Calculations on BiCu₂YO₂Se₂ (Cmm2) (Cmm2 order) with PBEsol yield a directionally averaged hole effective mass (harmonic mean) of 0.915 m_0 and a total-energy difference E − E(ordered P4mm) of 5.181 meV atom⁻¹.
With HSE06+D3(BJ), we obtain for C₁₀H₂CuF₁₂O₄ (P-1) (at 3 GPa) a calculated bandgap energy of 3.71 eV.
With LDA (VWN), we obtain for AlMgAg₂Sc₄ (R-3m) (+2.25% uniaxial strain along [11-20]) a DOS near EF (about ±0.2 eV) of 1.136 states/eV per atom.
With r2SCAN, we obtain for MgNb2S4 (Pnnm) a calculated bandgap energy of 0.63 eV.
Calculations on AlCdPS (R3m) with PET-OMAD-S (machine-learned potential) yield an elastic modulus C44 of 25.97 GPa, a Poisson's ratio (Voigt–Reuss–Hill average) of 0.318, a longitudinal wave speed cL in a polycrystal of 5.412 km/s, an aggregate shear-wave velocity VS of 2.795 km/s and a Debye temperature (elastic) of 331.6 K.
Calculations on U2Co3Si (P63/mmc) with PBEsol+SOC yield a DOS near EF (about ±0.4 eV) of 1.610 states/eV per atom, a maximum site-projected spin moment of 0.120 Bohr magnetons and a maximum absolute local orbital moment of 0.076 Bohr magnetons.
With optB88-vdW, we obtain for AgHg₂RhMg₄ (R-3m) a calculated bandgap energy of 0.00 eV.
Calculations on WRu4Co3 (Cmm2) (at 1.5 GPa) with PBEsol yield a net spin moment of 0.17 μB/atom.
Calculations on rhombohedral S (R-3) (-2.25% biaxial strain in the (11-20) plane) with rev-vdW-DF2 yield a threshold energy for strong absorption (10 per micrometer) of 2.583 eV, a reflectance at 589 nm of 29.44 %, a refractive index at 589 nm of 3.369, an optical constant k at λ = 589 nm of 0.091, a refractive index at 193 nm of 1.757 and an optical constant k at λ = 193 nm of 0.619. Measurements on unstrained S (Fddd) find a refractive index of 2.038 (native sulphur).
With r2SCAN, we obtain for Ga₂Zn₃CdAg₂S₈ (P1) (at 8 GPa) a V/N of 19.4 Å3/atom.
With evGW0@r2SCAN, we obtain for Mo₂W₂Se₃Te₅ (Cm) a calculated direct band gap of 1.503 eV.
With r2SCAN, we obtain for In₃Ag₁₃ (Amm2) (+2% uniaxial strain along [100], other dimensions held) an average nearest-neighbour interatomic distance of 2.897 Å, a shortest In–neighbor distance in the first coordination shell of 2.881 Å and a longest In bond length in the first coordination shell of 3.173 Å.
With r2SCAN, we obtain for CdCs₂SbH (P2₁/m) (on the lattice of Cs2CdAsH) (remark: doubtful) an effective mass of electrons of 0.57 m_0.
With HSE06, we obtain for Co₂TiHfGe₄ (P4mm) a lowest optical phonon frequency at Γ (imaginary shown as negative) of 95.57 cm^-1.
Calculations on AlB₂N₃ (Cm) (at 1.5 GPa) with r2SCAN+rVV10 yield an effective mass of electrons of 0.91 m_0.
Calculations on hexagonal K3Bi (P63/mmc) (at 1 GPa) with r2SCAN yield a V/N of 42.1 Å3/atom. In experiments on K3Bi (P63/mmc) at ambient pressure, the volume is 45.17 Å³/atom (diffraction).
Calculations on SrTa2V2O11 (Cm) with HSE06 yield a calculated direct band gap of 4.200 eV.
With r2SCAN, we obtain for tetragonal TiCaO₃ perovskite (+0.75% uniaxial strain along [110]) (remark: without LO-TO splitting) a highest Γ-point phonon frequency of 841 cm^-1.
Calculations on SnY₄Mg₃ (R-3m) with MACE-MPA-0 (machine-learned potential) yield a V/N of 27.1 Å3/atom.
With HSE06+BSE, we obtain for yavapaiite-type SrGeP₂O₈ (C2/m) (+2.4% biaxial strain in the (001) plane, other dimensions held) an exciton binding energy (lowest direct state) of 1.237 eV, a reflectance at 589 nm of 7.471 % and a refractive index at 589 nm of 1.752.
Calculations on Mn2Pt3Ni2 (R3m) with PBEsol yield a DOS near EF (about ±0.2 eV) of 1.400 states/eV per atom, an electron spin polarization in an energy window around EF of -13.17 % and a maximum site-projected spin moment of 3.370 Bohr magnetons.
Calculations on Al6N5As (R3) (+1% biaxial strain in the (0001) plane) with rSCAN yield an effective mass of electrons of 0.26 m_0.
With PBEsol, we obtain for Fe₂TiB₄ (Immm) (remark: doubtful) a DOS near EF (about ±0.2 eV) of 0.659 states/eV per atom.
With HSE06@PBE, we obtain for Sn2Pb2GeSTe4 (Imm2) (+0.5% biaxial strain in the (001) plane) a calculated direct band gap of 0.964 eV.